zinc silicon nitride(112̄0) surface in R3m, no. 160, film thickness 7.6 Å; PBE; calculated bandgap energy 1.19 eV
NbWMo, (010) film, about 9 Å thick (on the ordered crystal's own axes), with Ta for the outermost Mo; r2SCAN+rVV10; calculated bandgap energy 0.00 eV
stannic oxide, film, in (100) orientation,, ~12 Å thick, outermost O replaced by Se; HSE06; calculated bandgap energy 0.00 eV
chalcopyrite cadmium tin phosphide(1 1 0) surface in I4̄2d, no. 122, film thickness 6.3 Å; r2SCAN; calculated bandgap energy 0.76 eV [measured: bulk CdSnP2 (chalcopyrite, I-42d): band gap = 1.17 eV]
copper(II) oxide in P4₂/mmc, no. 131; rev-vdW-DF2; calculated bandgap energy 0.00 eV
lonsdaleite (carbon), (101̄1)-oriented surface, 4.8 Å thick hydrogen-passivated film; PBEsol+D3 (remark: doubtful); calculated bandgap energy 3.93 eV [measured: bulk C (diamond II, Fd-3m): band gap = 5.47 eV]
alpha-platinum(IV) oxide in P6₃mc, no. 186, ultrathin sheet, 3 ML; PBE0@PBE; calculated bandgap energy 3.70 eV [measured: PtO2 (P-3m1): band gap = 1.3 eV (film, optical)]
wolframite-type magnesium tungsten oxide in P2/c, no. 13; HSE06; calculated bandgap energy 4.75 eV [measured: band gap = 4.06 eV (wolframite, monoclinic)]
intermetallic MgZr in R3̄m, no. 166; WC; calculated bandgap energy 0.00 eV
intermetallic RuRhCoAl₃(0 1 0) surface in Amm2, no. 38, film thickness 4.1 Å; PBEsol; calculated bandgap energy 0.00 eV
Fe, (110) film, about 14 Å thick; PBEsol; calculated bandgap energy 0.00 eV
MnP-type platinum monogermanide in Pnma, no. 62; r2SCAN; calculated bandgap energy 0.00 eV [measured: band gap = 0 eV (a metal, no gap)]
OSeZr in P4/nmm, no. 129; PBE; calculated bandgap energy 0.63 eV
hafnium trisulfide, ultrathin sheet; PBE; calculated bandgap energy 1.17 eV
CdHgSSe in R3m, no. 160; HSE06; calculated bandgap energy 0.68 eV
BiLiNbO₆Sc in Pm, no. 6; HSEsol; calculated bandgap energy 4.30 eV
Bi₂GeSe₂Te₂(101̄1) surface in R3̄m, no. 166, film thickness 10.7 Å; optB88-vdW; calculated bandgap energy 0.00 eV
MgAgAs-type AuPbY(1 1 0) surface, film thickness 14.3 Å; revPBE; calculated bandgap energy 0.00 eV
S₃SeW₂ in Pm, no. 6, ultrathin sheet, 2 ML; HSE06@PBE; calculated bandgap energy 1.89 eV
B4 magnesium selenide; PW91; calculated bandgap energy 2.57 eV [measured: MgSe (zinc blende, F-43m): band gap = 4.05 eV (300 K)]
BiSbSc₂Se₄Te₂ in Cm, no. 8; vdW-DF-cx; calculated bandgap energy 0.39 eV
indium aluminum selenide (InAlSe₃) in R32, no. 155; PBEsol; calculated bandgap energy 0.00 eV
SSeSn in P3m1, no. 156, ultrathin sheet, 2 ML; HSE03; calculated bandgap energy 1.33 eV [measured: SSeSn (alloy, P-3m1): band gap = 1.59 eV (nanostructure, diffuse reflectance)]
yttrium niobate(0 0 1) surface in P2/c, no. 13, film thickness 10.5 Å; PBE; calculated bandgap energy 3.45 eV [measured: bulk YNbO4 (C2/c): optical gap = 4.4 eV (luminescence excitation spectrum)]
MoS₃SeW in Pm, no. 6; GLLB-SC; calculated bandgap energy 1.21 eV
fcc elemental silver; WC; calculated bandgap energy 0.00 eV [measured: band gap = 0 eV (a metal, no gap)]
β-Ge3N4 in P63/m, (0001) surface, 6.2 Å film; revPBE+D3(BJ); calculated bandgap energy 1.27 eV
zirconium dioxide, film, in (100) orientation,, ~8 Å thick, outermost O replaced by S; HSE06@PBE; calculated bandgap energy 2.53 eV
barium iron sulfide (BaFe₂S₄) in I4/m, no. 87, (1 0 0)-oriented surface, film thickness 10.9 Å; PBE (remark: doubtful); calculated bandgap energy 0.00 eV
beryllium iron cobalt silicide (BeFeCoSi) in F4̄3m, no. 216, (1 1 0)-oriented surface, film thickness 9.4 Å; LDA (remark: doubtful); calculated bandgap energy 0.00 eV
molybdenum rhenium sulfide (MoReS₄) in Pm, no. 6, ultrathin sheet, 2 ML; PBE+SOC; calculated bandgap energy 0.00 eV
Cd2SiO4 in Fd-3m; r2SCAN; calculated bandgap energy 1.80 eV